DFT results

When YPSe₄ (P-1, #2) is calculated with DFT (LDA), the CBM effective mass is 0.63 m_0.

When the FeCo₅ (10-10) surface (P-3m1, #164) (6.8 Å thick layer) is calculated with DFT-PBEsol, the mean NN distance is 2.395 Å, the distance between the top and bottom atomic planes of the slab is 4.963 Å and the shortest interatomic distance d_min is 2.393 Å.

When the (100) surface of HfWSi (Pnma) (10.3 Å film) is calculated with DFT-r2SCAN, the mean NN distance is 2.558 Å, the distance between the top and bottom atomic planes of the slab is 9.326 Å and the shortest interatomic distance d_min is 2.402 Å.

When the Zr₅TaZn₄ (110) surface (P4/mmm, #123) (9.4 Å thick layer) is calculated with DFT-r2SCAN, the vacuum work function is 4.02 eV.

When the (100) surface of ScNiSi3 (Cmmm) (7.6 Å film) is calculated with DFT-r2SCAN, the vacuum work function is 4.66 eV.

We ran DFT-PBEsol on HfZr₂Co₄Si₄ (Imm2, #44) and found that its DOS near EF (about ±0.4 eV) is 0.684 states/eV per atom and its energy of mixing ΔE_mix (reference states: Hf₃Co₄Si₄ and Zr₃Co₄Si₄, both in space group Immm) is -7.316 meV/atom.

When TaNbPd12Zn2 (I4/mmm) is calculated with r2SCAN+SOC, the computed Eg is 0.00 eV.

When V2MoRuCN (C2) is calculated with rev-vdW-DF2 (remark: doubtful: it includes the strain energy of another functional's geometry), the energy of mixing ΔE_mix (reference states: Mo₃RuCN and V₃RuCN, both in space group Imm2) is -1.262 meV/atom.

We ran r2SCAN+D3(BJ) on La₄SbAs₂Te (P2/m, #10) and found that its DOS near EF (about ±0.4 eV) is 0.303 states/eV per atom.

When the CoNiCu₂ (11-20) surface (R-3m, #166) (3.7 Å thick layer) is calculated with optB88-vdW, the magnetic moment per atom is 0.56 μ_B/atom.

We ran DFT-r2SCAN on the (010) surface of ScNbO4 (C2/c) (15.7 Å film) (remark: doubtful: the cells may differ in a second way, such as a distortion that only some of them made, so their differences needn't come from the stated change) and found that its surface formation energy is 1.20 J/m^2.

When a neutral Sn vacancy defect (VSn) (site 4 of 4) in ordered Si₀.₅Sn₀.₅ (P3m1, #156) (Sn-rich case, periodic cell with 32 atoms) is calculated with N12 (remark: doubtful: it includes the strain energy of another functional's geometry), the defect formation enthalpy ΔHf is 3.31 eV.

When RuFeCoGa (F-43m) is calculated with DFT-r2SCAN, the unit cell dimension a is 5.846 Å.

When the Ag₂ZnF₅ (010) surface (Cmcm, #63) (10.8 Å thick layer) is calculated with DFT (LDA), the DOS near EF (about ±0.2 eV) is 0.484 states/eV per atom.

We ran DFT-PBEsol on a Ge-for-Sb substitution (GeSb) (site 2 of 2) in ordered AlAs₀.₄Sb₀.₆ (Cm, #8) (site fraction 1/9) and found that its computed largest eigenvalue gap in the neighborhood of the Fermi level is 0.539 eV and its computed E_gap (HOMO-LUMO) is 0.000 eV.

We ran DFT-PBEsol on HfCo₂B₂ (I4/mmm, #139) and found that its lowest q = 0 optical phonon frequency ν_opt (minus sign if imaginary) is 174.8 1/cm.

We ran DFT (LDA) on the LaYInGa (110) surface (P4mm, #99) (7.8 Å thick layer) and found that its DOS near EF (about ±0.2 eV) is 1.208 states/eV per atom.

In the lab, bulk LaTaN2O (alloy, Imma) shows a band gap of 2.0 eV (optical measurement). We ran HISS on the LaTaN₂O (010) surface (Pbcm, #57) (11.2 Å thick layer) and found that its computed minimum direct band gap is 3.184 eV.

We ran DFT-PBEsol on Ag₂HgGeTe₄ (I-42m, #121) and found that its modulus of rigidity (Hill average) is 13.77 GPa, its Hill Young's modulus EH is 37.65 GPa, its elastic constant C11 is 59.17 GPa, its elastic constant C12 is 40.78 GPa, its elastic constant C13 is 42.10 GPa and its elastic constant C33 is 56.24 GPa.

We ran PBEsol+DMFT on the Ni₆Zn₂N (111) surface (Fm-3m, #225) (12.5 Å thick layer) and found that its maximum PM-phase persistent d-shell moment is 0.156 Bohr magnetons, its maximum equal-time d-shell moment is 1.035 Bohr magnetons and its mass enhancement m*/m is 1.583.

We ran mBEEF on a Re-for-Fe substitution (ReFe) in awaruite (Ni₃Fe) (site fraction 1/8) and found that its DOS near EF (about ±0.4 eV) is 0.662 states/eV per atom, its spin polarization around the Fermi energy is -44.78 %, its total spin magnetic moment of the cell is 38.44 Bohr magnetons and its max. atomic spin moment ms is 3.249 Bohr magnetons.

We ran DFT-HSE06 on an In-for-Bi substitution (InBi) in a sheet of Pd₅BiSe₂ (site fraction 1/4) (remark: doubtful) and found that its substitution energy is -0.86 eV.

When F substituting for B (9-fold site) in Nb3B4 (C2/m) (1 in 20) is calculated with r2SCAN+rVV10, the DOS near EF (about ±0.4 eV) is 0.282 states/eV per atom.

We ran DFT (LDA) on HfZr3Al2C2 (P3m1) and found that its DOS near EF (about ±0.4 eV) is 0.392 states/eV per atom.

We ran DFT-r2SCAN on Nb4Sn8S12Se11Cl (P3m1) and found that its DOS near EF (about ±0.4 eV) is 0.204 states/eV per atom.

When an Al-for-Si substitution (AlSi) in YAu₂Si₂ (I4/mmm, #139) (site fraction 1/10) is calculated with DFT-r2SCAN, the DOS near EF (about ±0.4 eV) is 0.252 states/eV per atom.

When Y2RhAl8 (P4/mmm) is calculated with DFT-r2SCAN, the DOS near EF (about ±0.4 eV) is 0.271 states/eV per atom.

When a neutral Zn vacancy defect (VZn) in ordered Mg₀.₇₅Zn₀.₂₅O (C2/m, #12) (simulation box of 32 atoms) is calculated with DFT-HSE06, the computed largest eigenvalue gap in the neighborhood of the Fermi level is 3.587 eV, the computed E_gap (HOMO-LUMO) is 0.404 eV, the total spin magnetic moment of the cell is 2 Bohr magnetons and the max. atomic spin moment ms is 0.411 Bohr magnetons.

We ran HSEsol on the Mg₂Rh₃In (100) surface (Cmmm, #65) (11.0 Å thick layer) and found that its vacuum work function is 4.42 eV.

When CuPd₄O₈ (R3m, #160) is calculated with DFT-r2SCAN, the DOS near EF (about ±0.4 eV) is 0.386 states/eV per atom, the spin polarization around the Fermi energy is 13.76 %, the highest zone-center phonon frequency of the computed cell is 576.0 1/cm, the max. atomic spin moment ms is 0.787 Bohr magnetons and the energy of mixing ΔE_mix (reference states: Cu₅O₈ and Pd₅O₈, both in space group F-43m) is -7.046 meV/atom.

We ran DFT-r2SCAN on neutral interstitial Al (Alᵢ) in ordered Zr₃In₀.₂₅Al₀.₇₅ (P4/mmm, #123) (32-atom cell, chemical potentials of the pure elements) and found that its defect formation enthalpy ΔHf is 2.97 eV.

When the beta-W (311) surface (5.1 Å thick layer) is calculated with r2SCAN+SOC, the DOS near EF (about ±0.2 eV) is 0.923 states/eV per atom.